Calculated properties

In2PAs (R3m), (0001) in-plane biaxial strain of +1.5% / GGA-PBEsol (remark: doubtful: the gap is so narrow that the bands may be crossed or inverted) / calculated lowest direct band-gap energy E_dir 0.047 eV
CdCu2O3 (P3m1), (0001) in-plane biaxial strain of +0.8% / GGA-PBEsol / density of states within about 0.4 eV of the Fermi energy 0.781 states/eV per atom / spin polarisation in the vicinity of the Fermi level -9.79 % / maximum spin magnetic moment on a single atom 0.223 μ_B / energy relative to the unstrained structure 0.694 meV atom⁻¹ / ⟨σ∥⟩ (tension positive) 1.323 GPa
TlInP2 (R3m) / PBE+D4 / volume 26.8 Å^3/atom
Cd2SSe (P3m1), -1.5% axial strain in the [0001] direction / HSE06@PBE / calculated bandgap 1.53 eV
cubic BaSnO3 (Pm-3m), (111) in-plane biaxial strain of +1.5% / r²SCAN / lattice constant a 4.165 Å / calculated density 6.989 g/cm3 / mean nearest-neighbour (NN) spacing 2.251 Å / shortest bond length from Sn to its first coordination sphere 2.083 Å / distance from Sn to its farthest first-shell neighbor 2.083 Å / out-of-plane strain ε⊥ for the (111) orientation -0.853 % [observed: unstrained BaSnO3 (cubic perovskite, Pm-3m): a = 4.116 Å; unstrained BaSnO3 (cubic, Pm-3m): density = 7.24 g/cm³ (298 K)]
SrFe5P3 (Cmcm) / GGA-PBE / lattice constant a 3.765 Å / lattice parameter b 12.06 Å / unit-cell edge length c 10.87 Å
Au4NCl (I-4m2) / LDA / density of states within about 0.2 eV of the Fermi energy 0.235 states/eV per atom
Cd2SeTe (R-3m) / SevenNet-l3i5 (machine-learned potential) / volume 26.2 Å^3/atom
cubic MoC (Fm-3m) / PW91 (remark: without LO-TO splitting) / highest-frequency Γ mode without LO–TO splitting 369 cm⁻¹
Hf3TiCN3 (P4mm), +2% biaxial strain in the (110) plane, other dimensions held / r²SCAN / density of states within about 0.2 eV of the Fermi energy 0.312 states/eV per atom / energy relative to the unstrained structure 17.31 meV atom⁻¹ / ⟨σ∥⟩ (tension positive) 11.74 GPa
Ni2CuSn (Ama2), (001) in-plane biaxial strain of -2.4% / PET-MAD-S 1.6 (machine-learned potential) / volume 12.7 Å^3/atom [observed: unstrained Ni2CuSn (Fm-3m): volume = 13.05 Å³/atom (diffraction)]
Sc2S3 (C2/m), +1% uniaxial strain along [010], other dimensions held / GGA-PBE / energy relative to the unstrained structure 0.704 meV atom⁻¹ / uniaxial stress (tension positive) 1.197 GPa